Computed values

formula; space group; case; theory; remark; result; experiment
ScTaO4; Cmmm; -; PBE; -; "lattice constant a 6.720 angstrom; cell parameter along the b axis 6.940 angstrom; lattice parameter c 3.137 angstrom; D_calc 6.580 g/cm^3; mean distance to the closest neighbouring atom 2.013 angstrom; shortest center-to-vertex distance in the O coordination polyhedron 1.974 angstrom"; -
InGaAsSb; C2/m, monoclinic; at a pressure of 6 GPa; PBEsol; -; "lattice constant a 5.812 angstrom; cell parameter along the b axis 5.497 angstrom; lattice parameter c 5.906 angstrom; D_calc 7.615 g/cm^3; mean distance to the closest neighbouring atom 2.748 angstrom; shortest center-to-vertex distance in the Ga coordination polyhedron 2.748 angstrom"; -
W2MoSi6; C2/m; -3% biaxial strain in the (001) plane; PBE; -; "lattice constant a 8.250 angstrom; cell parameter along the b axis 3.128 angstrom; lattice parameter c 9.772 angstrom; D_calc 8.944 g/cm^3; mean distance to the closest neighbouring atom 2.554 angstrom; shortest center-to-vertex distance in the Mo coordination polyhedron 2.567 angstrom"; -
MoW₃S₈; P-6m2, hexagonal; biaxially strained by -1.2% in the (0001) plane; PBE+D3(BJ); -; "lattice constant a 3.114 angstrom; lattice parameter c 24.33 angstrom; D_calc 7.345 g/cm^3; mean distance to the closest neighbouring atom 2.398 angstrom; shortest center-to-vertex distance in the Mo coordination polyhedron 2.392 angstrom; distance from molybdenum to the furthest atom in its first coordination sphere 2.392 angstrom"; -
CoZr₅Sb₃; P6₃/mcm, hexagonal; -; PBE; -; "lattice constant a 8.637 angstrom; lattice parameter c 5.796 angstrom"; -
ReSSe; P-6m2, hexagonal; -; r2SCAN+D3(BJ); -; "lattice constant a 3.291 angstrom; lattice parameter c 12.24 angstrom; D_calc 8.597 g/cm^3; mean distance to the closest neighbouring atom 2.447 angstrom"; -
MoZrTeO₈; P3m1, trigonal; -; PBE+D3(BJ); -; "lattice constant a 5.856 angstrom; lattice parameter c 6.240 angstrom; D_calc 3.967 g/cm^3; mean distance to the closest neighbouring atom 1.819 angstrom"; -
NiHfSi₂; Pmma, orthorhombic; at a pressure of 12 GPa; PBE; -; "lattice constant a 7.118 angstrom; cell parameter along the b axis 3.500 angstrom; lattice parameter c 4.523 angstrom; D_calc 8.644 g/cm^3; mean distance to the closest neighbouring atom 2.419 angstrom; shortest center-to-vertex distance in the Si coordination polyhedron 2.308 angstrom"; -
SnGeS₂; -; two-dimensional crystal, uniaxially strained in-plane by +0.75%, normal to a shortest lattice vector; rev-vdW-DF2; -; "lattice constant a 3.850 angstrom; cell parameter along the b axis 4.345 angstrom; mean distance to the closest neighbouring atom 2.500 angstrom; thickness between the outermost atoms 8.262 angstrom; shortest center-to-vertex distance in the Sn coordination polyhedron 2.620 angstrom; distance from tin to the furthest atom in its first coordination sphere 2.671 angstrom"; -
ReSnSe₄; P-6m2, hexagonal; -; rev-vdW-DF2; -; "lattice constant a 3.586 angstrom; lattice parameter c 12.37 angstrom; D_calc 7.487 g/cm^3; mean distance to the closest neighbouring atom 2.649 angstrom; shortest center-to-vertex distance in the Re coordination polyhedron 2.566 angstrom; distance from rhenium to the furthest atom in its first coordination sphere 2.566 angstrom"; -
Sr2TiCoO6; P4/mmm; +1.5% uniaxial strain along [001]; PBEsol; -; "lattice constant a 5.353 angstrom; lattice parameter c 3.915 angstrom; D_calc 5.595 g/cm^3; mean distance to the closest neighbouring atom 2.048 angstrom; shortest center-to-vertex distance in the Sr coordination polyhedron 2.677 angstrom; distance from strontium to the furthest atom in its first coordination sphere 2.723 angstrom"; -
WTiO₅; Pm, monoclinic; ε_[001] = -3.6%, uniaxial; PBEsol; -; "lattice constant a 6.195 angstrom; cell parameter along the b axis 3.708 angstrom; lattice parameter c 7.071 angstrom; D_calc 6.378 g/cm^3; mean distance to the closest neighbouring atom 1.861 angstrom; shortest center-to-vertex distance in the W coordination polyhedron 1.778 angstrom"; -
Zn₂CdMg₂O₅; R3m, rhombohedral; ε_[0001] = -3%, uniaxial; r²SCAN; -; "lattice constant a 3.308 angstrom; lattice parameter c 39.58 angstrom; D_calc 4.939 g/cm^3; mean distance to the closest neighbouring atom 1.968 angstrom; shortest center-to-vertex distance in the O coordination polyhedron 1.935 angstrom; distance from oxygen to the furthest atom in its first coordination sphere 2.197 angstrom"; -
tetragonal BaO2; I4/mmm; -; PBEsol; -; "lattice constant a 3.773 angstrom; lattice parameter c 6.752 angstrom; D_calc 5.849 g/cm^3; mean distance to the closest neighbouring atom 1.864 angstrom"; a = 3.78 Å (diffraction), density = 5.43 g/cm³ (tetragonal)
TiGeO4; Cmmm; -; PBEsol; -; "lattice constant a 6.403 angstrom; cell parameter along the b axis 6.429 angstrom; lattice parameter c 2.894 angstrom; D_calc 5.143 g/cm^3; mean distance to the closest neighbouring atom 1.912 angstrom; shortest center-to-vertex distance in the O coordination polyhedron 1.898 angstrom"; -
MoRu4; P-6m2; +2% biaxial strain in the (0001) plane; PBEsol; -; "lattice constant a 2.765 angstrom; lattice parameter c 21.30 angstrom; D_calc 11.79 g/cm^3; mean distance to the closest neighbouring atom 2.646 angstrom; shortest center-to-vertex distance in the Ru coordination polyhedron 2.621 angstrom; distance from ruthenium to the furthest atom in its first coordination sphere 2.765 angstrom"; -
NiPtCoFe; Pmmm, orthorhombic; -; PBEsol; -; "lattice constant a 3.589 angstrom; cell parameter along the b axis 3.617 angstrom; lattice parameter c 3.696 angstrom; D_calc 12.76 g/cm^3; mean distance to the closest neighbouring atom 2.548 angstrom"; -
Co₂TiZrSi₄; Pm, monoclinic; biaxially strained by +3% in the (100) plane; PBEsol; -; "lattice constant a 4.890 angstrom; cell parameter along the b axis 3.869 angstrom; lattice parameter c 5.820 angstrom; D_calc 5.570 g/cm^3; mean distance to the closest neighbouring atom 2.437 angstrom; shortest center-to-vertex distance in the Co coordination polyhedron 2.374 angstrom"; -
InAl3O6; R3; R3 order with 50% unlike pairs; PBEsol; -; "lattice constant a 4.963 angstrom; lattice parameter c 13.32 angstrom; D_calc 5.117 g/cm^3; mean distance to the closest neighbouring atom 1.898 angstrom"; -
In2AlN3; P3m1; +1% biaxial strain in the (0001) plane; PBE; -; "lattice constant a 3.451 angstrom; lattice parameter c 16.70 angstrom; D_calc 5.761 g/cm^3; mean distance to the closest neighbouring atom 2.042 angstrom; shortest center-to-vertex distance in the Al coordination polyhedron 1.885 angstrom; distance from aluminum to the furthest atom in its first coordination sphere 2.058 angstrom"; -
Ga₂SeS; P6₃mc, hexagonal; biaxially strained by -0.5% in the (0001) plane; r2SCAN+D3(BJ); -; "lattice constant a 3.647 angstrom; lattice parameter c 15.83 angstrom; D_calc 4.561 g/cm^3; mean distance to the closest neighbouring atom 2.387 angstrom; shortest center-to-vertex distance in the Ga coordination polyhedron 2.349 angstrom; distance from gallium to the furthest atom in its first coordination sphere 2.430 angstrom"; -
FeMnSr₂O₆; Fm-3m, cubic; at a pressure of 2.5 GPa; PBE; -; "lattice constant a 7.674 angstrom; D_calc 5.614 g/cm^3; mean distance to the closest neighbouring atom 2.075 angstrom; shortest center-to-vertex distance in the Mn coordination polyhedron 1.923 angstrom; distance from manganese to the furthest atom in its first coordination sphere 1.923 angstrom; ΔV/V -1.551 %"; -
cubic Ba2BiTaO6; Fm-3m; +1% uniaxial strain along [111]; PBEsol; -; "lattice constant a 8.576 angstrom; D_calc 8.009 g/cm^3; mean distance to the closest neighbouring atom 2.220 angstrom; shortest center-to-vertex distance in the O coordination polyhedron 1.982 angstrom; distance from oxygen to the furthest atom in its first coordination sphere 1.982 angstrom; mean transverse strain ε_trans -0.396 %"; -
MnFe; P4/mmm; +2.4% uniaxial strain along [001]; PBEsol; doubtful; "lattice constant a 2.403 angstrom; lattice parameter c 3.516 angstrom; D_calc 9.057 g/cm^3; mean distance to the closest neighbouring atom 2.403 angstrom; shortest center-to-vertex distance in the Fe coordination polyhedron 2.403 angstrom; distance from iron to the furthest atom in its first coordination sphere 2.445 angstrom"; -